crystal & space group & system & measured & functional & result \\
\hline
Co11Ga & P-3m1 & compare: mixture & - & LDA & volume in LDA 10.20 Å³ per atom; formation energy in LDA -0.038 eV per atom; largest moment on an atom in LDA 1.57 μB \\
Ag5Ga6O12 & I-4 & (112) surface & - & r2SCAN & surface energy 1.04 J/m2 \\
orthorhombic ScLaO$_3$ & No. 62 & - & volume = 13.31 Å³/atom (diffraction) & r2SCAN & volume 13.3 Å³/atom \\
Y$_2$Si$_2$O$_7$ & No. 5 & - & Y2Si2O7 (C2/m): shear modulus = 65 GPa; Y2Si2O7 (beta (type C), C2/m): Young's modulus = 188 GPa (ceramic, 300 K, nanoindentation) & PBEsol & shear modulus 49 GPa; Young's modulus 126 GPa \\